Simulation summary

Task: estimate the r2SCAN result for orthorhombic NaB2P2 (Pmm2).
Answer: formation energy -0.20 eV per atom

Q: What does r2SCAN give for CuAl2-type Ta2Ni (I4/mcm)?
A: The formation energy is -0.25 eV per atom.

Q: What does HSE06 give for Sr2ZnTeO6 (Fm-3m)?
A: The cell volume per atom is 12.6 A^3/atom.

Task: estimate the r2SCAN+rVV10 result for cubic MgCsF3 (Pm-3m).
Answer: cell volume per atom 14.5 A^3/atom

Q: What does r2SCAN give for cubic NiH (Fm-3m)?
A: The ρ is 7.96 g/cc, the energy relative to competing phases is 5 meV per atom, the cohesive energy Ec is 3.50 eV per atom and the total DOS at the Fermi energy is 0.37 per eV per atom.

Task: estimate the phonons alone in PBEsol, with the spins held in order, at 300 K result for cubic ZnRh2Fe (Fm-3m).
Answer: phonon-limited electrical resistivity at 300 K 7.80 micro-ohm cm and electronic mean free path ℓ (300 K, phonon scattering only) 21.4 nm

Task: estimate the r2SCAN+rVV10 result for cubic Ba3SbBr3 (Pm-3m).
Answer: cell volume per atom 43.8 A^3/atom

Q: What does r2SCAN give for cubic PtKAs (P213)?
A: The cell volume per atom is 24.9 A^3/atom.

Q: What does r2SCAN+rVV10, averaged at 300 K give for tetragonal LaLi4AsI4 (I4/mmm)?
A: The average effective mass of holes is 0.28 m_0.

Q: What does HSE06 give for orthorhombic PdCl3 (Immm)?
A: The theoretical direct gap Eg^dir is 0.31 eV.

Task: estimate the r2SCAN result for tetragonal Ba2Sb (I4/mmm).
Answer: ρ 5.03 g/cc, energy relative to competing phases 26 meV per atom, cohesive energy Ec 3.30 eV per atom and total DOS at the Fermi energy 0.42 per eV per atom
When it is measured, the density is 5.23 g/cm³ (La2Sb type, X-ray diffraction).

Q: What does r2SCAN, of the electrons alone, at long wavelengths give for BaHfF6 (R-3)?
A: The n is 1.544 and the refractive index anisotropy (Δn) is 0.035.

Q: What does r2SCAN give for Li2TlCu2Te3 (P-4m2)?
A: The cell volume per atom is 24.0 A^3/atom.

Q: What does r2SCAN give for hexagonal ZrP (P63/mmc)?
A: The cell volume per atom is 18.7 A^3/atom.
Experimentally, ZrP (Fm-3m) has a volume of 18.30 Å³/atom (diffraction).

Task: estimate the r2SCAN result for rhombohedral Al2V5H3 (R-3m).
Answer: formation energy -0.22 eV per atom

Task: estimate the r2SCAN result for monoclinic LaNa2I5 (C2/m).
Answer: cell volume per atom 43.5 A^3/atom

Q: What does r2SCAN+rVV10 give for orthorhombic ZnCdAs4 (F222)?
A: The ρ is 5.76 g/cc, the energy relative to competing phases is 29 meV per atom and the cohesive energy Ec is 2.68 eV per atom.

Q: What does r2SCAN give for rhombohedral Sc3ErO6 (R3) (remark: without LO-TO splitting)?
A: The ω_max(Γ) is 647 cm-1.

Q: What does r2SCAN, averaged at 300 K give for tetragonal ZnCaAsH (P4/nmm)?
A: The average effective mass of holes is 0.82 m_0.

Task: estimate the r2SCAN result for LiFeAl2 (P4/mmm).
Answer: maximum on-site magnetic moment 1.70 μB, saturation magnetization 0.00 T, absolute spin polarisation at the Fermi level 0.0 % and energy by which FM order is favored over the best competing order -101 meV per magnetic atom

Task: estimate the rev-vdW-DF2 result for trigonal WB2Se3S (P3m1).
Answer: ρ 6.46 g/cc and energy relative to competing phases 37 meV per atom

Task: estimate the r2SCAN result for trigonal In4ZnPd6Li (P-3m1).
Answer: net spin moment 0.00 μ_B/atom

Task: estimate the r2SCAN result for KB2P2 (Pmc21).
Answer: photon-energy span of the optically clear window above the lowest-lying plasmon mode 0.67 eV, hyperbolic window width ΔE 1.59 eV, chroma C* 55, L* colour parameter 54, CIELAB a* 45 and b* value 30

Task: estimate the rev-vdW-DF2 result for orthorhombic TlI.
Answer: formation energy -0.64 eV per atom
In the lab, it shows a formation enthalpy of -123.8 kJ/mol (298 K).